First-principles data

Task: estimate the r2SCAN result for Ca2Co3As4 (P-4m2).
Answer: dNN(Co–As) 2.26 Å and dNN(Ca–Co) 3.10 Å

Q: What does r2SCAN give for La₂Ni₃Ir (R3̄m, no. 166)?
A: The imaginary part of the dielectric constant due to interband transitions at 0.5 eV is 39, the imaginary part of the dielectric constant due to interband transitions at 0.75 eV is 35, the imaginary part of the dielectric constant due to interband transitions at 1 eV is 52, the imaginary part of the dielectric constant due to interband transitions at 1.25 eV is 48, the imaginary part of the dielectric constant due to interband transitions at 1.5 eV is 39 and the imaginary part of the dielectric constant due to interband transitions at 2 eV is 18.

Task: estimate the r2SCAN+rVV10 result for CeAgH₂Br₈ (P1̄, no. 2).
Answer: formation energy -0.9 eV per atom

Q: What does r2SCAN give for gamma′-Cu₃Al?
A: The reflectance (λ = 450 nm) is 37 %, the reflectance (λ = 550 nm) is 69 %, the reflectance (λ = 633 nm) is 85 % and the reflectance (λ = 650 nm) is 86 %.

Q: What does r2SCAN+rVV10 give for Y₇C₂NI₁₂ (P1̄, no. 2)?
A: The formation energy is -1.5 eV per atom.

Task: estimate the r2SCAN+U result for Cu₅Cr₂O₂(PO₄)₄ (C2, no. 5).
Answer: electron effective mass me* along the c direction 36 m₀

Q: What does r2SCAN give for Y₅NS₄ (I4/mmm, no. 139)?
A: The unscreened plasma frequency is 4.99 eV, the RMS Fermi velocity is 7.43 ×10⁵ m/s, the bulk resistivity × electron mean free path is 15.3 ×10⁻¹⁶ Ω m², the lowest free-carrier plasma energy is 3.70 eV, the Drude plasma energy (maximum over directions) is 5.52 eV and the ρλ along the most favorable axis is 12.7 ×10⁻¹⁶ Ω m².

Task: estimate the r2SCAN result for Ca₂Au₃Zn₂ (C2/m, no. 12).
Answer: density of states at the Fermi energy 0.49 per eV per atom

Q: What does HSE06 give for CaCd₂F₆ (P4₂/mnm, no. 136)?
A: The computed VBM–CBM gap is 6.0 eV.

Task: estimate the r2SCAN result for γ-Li₃VO₄.
Answer: computed direct band gap 4.35 eV
As measured, Li3VO4 (Pmn21) has an optical gap of 3.87 eV (single crystal, UV-visible transmission edge).

Q: What does r2SCAN give for LiBaGe₂ (Pnma, no. 62)?
A: The imaginary part of the dielectric constant due to interband transitions at 3 eV is 13 and the imaginary part of the dielectric constant due to interband transitions at 5 eV is 7.6.

Q: What does r2SCAN give for ZrPdZn (Cmcm, no. 63)?
A: The formation energy is -0.6 eV per atom.